Calculated properties

With r2SCAN, we obtain for SbGaAl2N4 [Pm] (remark: doubtful: it includes the strain energy of another functional's geometry) a formation energy of -0.58 eV/atom.
With PBEsol, we obtain for a sheet of Al8Te2Se5S a mean distance to the nearest neighbour of 2.453 Å, a height between the outermost atoms of 5.247 Å, a lattice constant a of 3.795 Å, a lattice constant b of 13.08 Å and a mean distance from the Al site to its 4 nearest neighbours of 2.512 Å.
With PBEsol, we obtain for tetragonal CaHg₂Sb₂ [I4/mmm] (under 4 GPa) a density of states within about 0.2 eV of the Fermi level of 0.464 states/eV per atom.
Calculations on rhombohedral Nb₂Si₃C₅ [R3m] with MACE-MPA-0 (machine-learned potential) yield a lowest optical phonon at the zone centre (negative if imaginary) of 43.26 cm⁻¹.
Calculations on tetragonal Ba₂AsVO₆ [P4/mmm] (in the Ba₂SbVO₆ lattice) with PBE yield a mean distance to the nearest neighbour of 2.151 Å and a mean distance from the As site to its 6 nearest neighbours of 2.126 Å.
As measured, Cu2O (Pn-3m) has a volume of 12.97 Å³/atom (diffraction). With RPBE, we obtain for Cu2O [Pn-3m] a volume of 13.9 Å³/atom.
With r2SCAN, we obtain for rhombohedral Pb₆ZnS₇ [R-3m] (remark: doubtful: it includes the strain energy of another functional's geometry) a formation energy of -0.64 eV/atom.
With PET-MAD-S 1.6 (machine-learned potential), we obtain for ZnLa4HgSe8 [I-4] (remark: without LO-TO splitting) a highest zone-center phonon frequency of 202 cm-1.
Calculations on GeSi3O8 [P-4] (+2.4% biaxial strain in the (001) plane, other dimensions held) with PBEsol (remark: doubtful) yield a hole mass (harmonic mean over directions) of 3.889 m_e.
Calculations on monoclinic B₃V₃N₈ [Pm] with PBE yield a lattice constant a of 7.002 Å, a lattice constant b of 2.787 Å, a lattice constant c of 7.854 Å, a density of 3.585 g/cm³, a mean distance to the nearest neighbour of 1.646 Å and a β of the conventional cell of 116.0 °.
Calculations on CdZnSe2 [R3m] with r2SCAN (remark: doubtful: it includes the strain energy of another functional's geometry) yield an energy relative to the P3m1 structure of -2.19 meV/atom.
With PBE, we obtain for cubic Li₃Sb ((111) biaxial strain, ε = -1.2%) (remark: without LO-TO splitting) a highest zone-center phonon frequency of 348 cm-1.
Calculations on hexagonal Ca₂EuNi₆Zn₉ [P6/mmm] with PBE+U yield a lattice constant a of 9.084 Å and a lattice constant c of 4.054 Å.
With PBE, we obtain for a 2D sheet of CoTe₂ (-1% in-plane biaxial strain) a mean distance to the nearest neighbour of 2.543 Å, a height between the outermost atoms of 2.950 Å, a shortest distance from Te to its first shell of neighbours of 2.543 Å and a longest distance from Te to its first shell of neighbours of 2.543 Å.
With PBEsol, we obtain for orthorhombic BaCoOSe [Cmcm] a density of states within about 0.2 eV of the Fermi level of 0.598 states/eV per atom, a spin polarisation near the Fermi level of -57.39 % and a largest spin moment on one atom of 2.234 μB.
Calculations on GaAlO3 [R32] (+2.4% uniaxial strain along [0001]) with PET-OMAD-S+D3(BJ) (machine-learned potential) yield a volume of 9.1 Å³/atom.